DFT results

With PW91, we obtain for tetragonal Ba3O2S (I4/mmm) (remark: doubtful) a harmonic mean of the directional hole effective masses of 1.191 m0.
With MACE-MPA-0 (machine-learned potential), we obtain for tetragonal Sr2AlNbO6 (P4/mmm) a G_VRH of 97.29 GPa, a VRH Young's modulus of 242.2 GPa, a ν (Hill average) of 0.245, a longitudinal wave velocity of the polycrystalline aggregate of 7.452 km/s, an aggregate shear-wave velocity V_S of 4.332 km/s and a Debye characteristic temperature from elastic data of 616.1 K.
With PBE+D3(BJ), we obtain for rock-salt ZnO (Fm-3m) (-1.6% biaxial strain in the (001) plane) a calculated energy gap of 0.76 eV. Experiment gives unstrained ZnO (phase not stated) a band gap of 3.35 eV (bulk, listed as optical band gap).
Calculations on trigonal LiCu2 (P-3m1) with DFT (PBEsol) yield an E_f of 0.01 eV atom⁻¹.
With Stillinger-Weber (force field), we obtain for a sheet of Mo2Te3S (+2.4% in-plane biaxial strain) an elastic strain energy of 12.02 meV atom⁻¹ and an average in-plane stress σ_2D (+ tensile, − compressive) of 2.181 N/m.
With rigid-ion Morse (force field), we obtain for orthorhombic Li8SiGeO8 (Amm2) (uniaxial ε_[010] = +1.6%, ε_⊥ = 0) an elastic strain energy of 1.271 meV atom⁻¹ and a stress along the uniaxial loading direction (positive for tension) of 2.644 GPa.
Calculations on tetragonal HfSn3S8 (P-4m2) with DFT (PBE) (remark: doubtful: it includes the strain energy of another functional's geometry) yield an E_f of -0.42 eV atom⁻¹.
With DFT (PBE), we obtain for orthorhombic Sm5Co2Ni15Ge8 (Amm2) an E_f of -0.50 eV atom⁻¹.
Calculations on HfZrGe4Si2O16 (C2/m) (-2.25% biaxial strain in the (001) plane) with DFT (PBEsol) yield a longest Ge–neighbour distance in the first coordination sphere of 1.917 Å and a lattice strain perpendicular to the (001) planes of 2.424 %.
Calculations on a sheet of VReS4 with BLYP yield an electron affinity (EA) of 4.30 eV.
With MACE-MPA-0 (machine-learned potential), we obtain for tetragonal LaPb2TaO6 (P4/mmm) (under 12 GPa pressure) a volume per atom of 15.0 Å^3/atom.
With DFT (PBEsol), we obtain for 2H-CuAlO2 (under 12 GPa pressure) a lattice constant a of 2.779 Å, a unit-cell parameter c of 11.17 Å, a density ρ of 5.447 g/cc, a mean NN distance of 1.839 Å, a distance from aluminum to the closest atom in its first coordination shell of 1.872 Å and a longest Al–neighbour distance in the first coordination sphere of 1.872 Å. As measured, CuAlO2 (delafossite, 2H, P63/mmc) at ambient pressure has a = 2.863, c = 11.314 Å. As measured, CuAlO2 (delafossite, R-3m) at ambient pressure has a density of 5.06 g/cm³.
Calculations on rhombohedral CsZnAs3O6 (R3) with DFT (PBEsol) yield a volume per atom of 18.2 Å^3/atom.
Calculations on rock-salt SrTe with r2SCAN+D3(BJ) yield a calculated direct gap E_g,dir of 2.858 eV. Experimentally, SrTe (Fm-3m) has a smallest direct gap of 3.6 eV (optical spectroscopy).
Calculations on orthorhombic Na2GeO3 (Cmc21) (+2.25% biaxial strain in (001), no Poisson relaxation) with DFT (PBEsol) yield a mean NN distance of 1.964 Å, a distance from oxygen to the closest atom in its first coordination shell of 1.738 Å and a longest O–neighbour distance in the first coordination sphere of 1.839 Å.
Calculations on tetragonal TaNbC2 (P4/mmm) with PET-OMat-S (machine-learned potential) yield a G_VRH of 166.9 GPa, a VRH Young's modulus of 422.6 GPa, an elastic tensor component C11 of 511.6 GPa, an elastic tensor component C12 of 248.2 GPa, an elastic tensor component C13 of 141.2 GPa and an elastic tensor component C33 of 619.3 GPa.